DFT results

Compound, Space group, Case, Functional, Remark, Result, experiment
ordered MoSe0.5S1.5, -, freestanding sheet, GFN1-xTB (tight binding), without LO-TO splitting, highest-frequency Γ mode without LO–TO splitting 395 1/cm, -
Y2TaNbO8, No. 5, uniaxial strain ε = +1.2% along [100], DFT-PBEsol, -, first-shell Nb bond distance (max.) 1.930 Å; average Poisson strain -0.392 %, -
Ce3Al, No. 221, -, DFT-r2SCAN, -, "near-Fermi-level density of states (DOS, window half-width ≈ 0.2 eV) 2.648 states/eV per atom; average Fermi velocity 1.449 10⁵ m/s", -
PtCu2Al, R-3m, -, PW91, doubtful: it includes the strain energy of another functional's geometry, heat of formation -0.5 eV per atom, -
hexagonal sodium phosphide, No. 194, -, DFT-PBE, -, mean atomic volume 24 Å³/atom, "volume 23.32 Å³/atom (165 K, diffraction)"
ordered KBr0.5I0.5, No. 123, under +2.25% shear between [100] and [001], DFT-PBE, -, "lowest q = 0 optical phonon frequency ν_opt (minus sign if imaginary) 26.18 1/cm; relative permittivity ε_r (electronic contribution, averaged over directions) 3.026", -
K2TeOF4, No. 63, P = 3 GPa, DFT-PBEsol, doubtful, hole effective mass (harmonic mean over directions) 6.549 m_e, -
α-sodium aluminate, -, uniaxial strain ε = +0.5% along [1-100], DFT-PBEsol, -, electron effective mass 0.39 m_e, -
Na3Zr3In2C2, No. 115, -, DFT-PBEsol, -, "near-Fermi-level density of states (DOS, window half-width ≈ 0.2 eV) 0.563 states/eV per atom", -
ordered Sn0.25Si0.75C, No. 215, uniaxial strain ε = +0.5% along [111], GFN1-xTB (tight binding), -, lowest q = 0 optical phonon frequency ν_opt (minus sign if imaginary) 188.5 1/cm, -
YAlInN3, No. 156, -, PBE+rVV10L, -, calculated smallest direct gap 1.899 eV, -
HfZrGe2O8, No. 12, -, r2SCAN+D3(BJ), doubtful: it includes the strain energy of another functional's geometry, heat of formation -2.6 eV per atom, -
ZrSi2CGe2, No. 8, -, RPBE, doubtful, "near-Fermi-level density of states (DOS, window half-width ≈ 0.2 eV) 0.312 states/eV per atom", -
sodium hexafluoroscandate, No. 225, lattice fixed to that of Na3AlF6, SCAN, "doubtful: a control may not isolate what it is meant to, or may not be quite as described", hole effective mass (harmonic mean over directions) 3.029 m_e, -
ZrTiN2, P-6m2, -, PET-OMat-S (machine-learned potential), -, heat of formation -1.7 eV per atom, -
Sc2GaAlO6, No. 187, -, DFT-PBEsol, -, heat of formation -3.1 eV per atom, -
Nb3SnSe2S6, -, sheet, WC, -, WF 5.3 eV, -
Hf2GeSiO8, No. 156, -, DFT-PBEsol, -, mean atomic volume 24 Å³/atom, -
hcp germanium, -, -, WC, doubtful, average Fermi velocity 13.62 10⁵ m/s, -
InNbO4, Pban, -, DFT-PBE, -, heat of formation -2.1 eV per atom, -
Al2Cu, No. 164, +3% equibiaxial strain in (11-20), DFT-PBEsol, -, "near-Fermi-level density of states (DOS, window half-width ≈ 0.2 eV) 0.255 states/eV per atom; average Fermi velocity 10.31 10⁵ m/s; strain energy per atom 14.57 meV per atom; mean in-plane stress σ_∥ (positive = tensile) 5.184 GPa", -
Sc2In2YN5, No. 160, -, PET-OMat-S (machine-learned potential), -, C44 91.70 GPa; ν_H 0.244; longitudinal acoustic velocity (polycrystalline average) 7.037 km/s; polycrystalline transverse sound velocity 4.096 km/s; elastic-constant Debye temperature T_D 579.1 K, -
Hf2VNbN4, No. 187, -, DFT-r2SCAN, -, D_calc 10.92 g/cm3; average nearest-neighbor distance 2.181 Å; unit-cell edge length a 3.000 Å; c lattice constant 10.86 Å; average nearest-neighbor distance at the 6-coordinate V site 2.133 Å, -
InGa2AlO6, No. 8, -, DFT-PBEsol, -, calculated smallest direct gap 1.670 eV, -
ordered PbS0.2Te0.8, No. 139, under +3.38% shear between [001] and [100], PET-MAD-S 1.6 (machine-learned potential), -, strain energy per atom 1.103 meV per atom; τ_shear 0.323 GPa, -
InAlS3, No. 194, -, GW (G0W0 from PBE), -, calculated smallest direct gap 2.239 eV, -
Be3CoO4, No. 121, -, DFT-PBE, without LO-TO splitting, highest-frequency Γ mode without LO–TO splitting 741 1/cm, -
SnSi2CGe2, No. 44, -, DFT-PBEsol, -, mean atomic volume 19 Å³/atom, -
Cd2SeTe, P3m1, +1.5% biaxial strain in the (0001) plane, DFT-r2SCAN, -, strain energy per atom 3.001 meV per atom; mean in-plane stress σ_∥ (positive = tensile) 1.132 GPa, -
rock-salt rubidium hydride, No. 225, -, DFT-PBEsol, -, unit-cell edge length a 5.911 Å; D_calc 2.781 g/cm3; average nearest-neighbor distance 2.955 Å; minimum first-shell coordination distance d_min of H 2.955 Å; first-shell H bond distance (max.) 2.955 Å, "a = 6.05 Å (powder, 300 K), density 2.59 g/cm³ (rock salt, X-ray density)"
Fe3CoNi8, No. 10, -, DFT (LDA), -, unit-cell edge length a 4.880 Å; unit-cell edge length b 3.433 Å; c lattice constant 7.693 Å; D_calc 9.423 g/cm3; average nearest-neighbor distance 2.424 Å; conventional unit cell angle β 107.9 degrees, -
ZrSi2N4, No. 122, -, DFT (LDA), -, mean atomic volume 10 Å³/atom, -